Calculated properties

## CuTaO3 (110) surface in C2/m, on: cation
DFT-r2SCAN results
adsorption energy of H2O on a metal or metalloid ion: -0.81 eV
adsorption energy of NH3 on a metal or metalloid ion: -1.11 eV
adsorption energy of H2O on a metal or metalloid ion less that of NH3: 0.29 eV

## manganese diphosphide in Pnnm
DFT-r2SCAN results
net moment: 0.00 μB per atom

## PbCu2TiS4 in P3121
DFT-HSE06 results
net moment: 0.00 μB per atom

## silicon disulfide in C2
DFT-r2SCAN results
volume: 32.2 Å³ per atom
lab value: SiS2 (I-42d): volume 21.34 Å³/atom (diffraction)

## alamosite (lead metasilicate)
r2SCAN+rVV10 results
volume: 14.6 Å³ per atom
lab value: volume 14.93 Å³/atom (diffraction)

## ScSe2 in P-3m1
r2SCAN+D4 results
energy of formation: -1.38 eV per atom

## Ti3VPt4Si4 in P-43m
DFT-r2SCAN results
net moment: 0.08 μB per atom

## SrYAl3O7 in Cmm2
DFT-HSE06 results
net moment: 0.00 μB per atom

## TaMo5HTe8 in P31
DFT-r2SCAN results
net moment: 0.00 μB per atom

## Ca12Te4O25 in P1
DFT-r2SCAN results
energy above competing phases: 32 meV/atom

## Th3C4As (112) surface in I-42m
r2SCAN+rVV10 results
surface energy: 1.07 J/m²

## K19InSn(CN2)11 in P1
r2SCAN+rVV10 results
net moment: 0.00 μB per atom

## NbReO6 in P-1, (001) surface
r2SCAN+rVV10 results
semilocal ionisation energy: 8.89 eV
semilocal electron affinity: 7.82 eV

## Fe2CoNiAs8 in P-1
DFT-r2SCAN results
calculated band gap: 0.00 eV

## Cu2CoMnO4 in P2/m
r2SCAN+U results
bulk modulus: 153 GPa

## Ti3C2N in P-3m1
DFT-r2SCAN results
net moment: 0.00 μB per atom

## Ba2LaCu4Au in R-3m
DFT-r2SCAN results
energy of formation: -0.25 eV per atom

## KHf4Ta2Sb3S18 in C2/m
DFT-r2SCAN results
energy of formation: -1.20 eV per atom

## zircon thorium germanate
HSEsol results
energy of formation: -2.96 eV per atom

## 3C-germanium carbide
r2SCAN+rVV10 results
net moment: 0.00 μB per atom

## sulfur(IV) oxide in Aea2, start: HSE06
G0W0 from HSE06 results
least direct gap by G0W0 from HSE06: 7.71 eV
excess of the least direct gap over the band gap by G0W0 from HSE06: 0.77 eV

## chalcopyrite ZnSiP2 in I-42d
DFT-r2SCAN results
electronic permittivity by r2SCAN: 9.49
lab value: electronic permittivity 9.26 (in the basal plane, 300 K, infrared reflectivity)

## CrSn3Ge3Te7 in R3
DFT-r2SCAN results
volume: 28.9 Å³ per atom

## LiZnBeAlS4 in Pc
DFT-r2SCAN results
energy above competing phases: 23 meV/atom

## BaPd7ClF15 (110) surface in Pm
DFT-r2SCAN results
surface energy: 0.48 J/m²

## Nb3W2Si3C (131) surface in C2/m
r2SCAN+rVV10 results
surface energy: 2.73 J/m²

## Ta21O25 in Cmmm
DFT-r2SCAN results
energy of formation: -2.28 eV per atom

## LiMg6InTe8 (031) surface in Imm2
r2SCAN+rVV10 results
remark: may be polar
surface energy: 0.53 J/m²

## Hf4AuH4 in P-4m2, non-spin-polarized
DFT-r2SCAN results
volume: 12.8 Å³ per atom

## Y2Pd3H9 in P6/mmm
DFT-r2SCAN results
shear modulus: 16 GPa
Young's modulus: 45 GPa

## magnesium metagermanate in C2/m
DFT-HSE06 results
calculated least direct gap: 4.81 eV
lab value: MgGeO3 (Pbca): optical gap 5.68 eV (polycrystal, 295 K, diffuse reflectance)

## Gd3Al4Si2O4N7 in P4bm
r2SCAN+rVV10 results
shear modulus: 69 GPa
Young's modulus: 173 GPa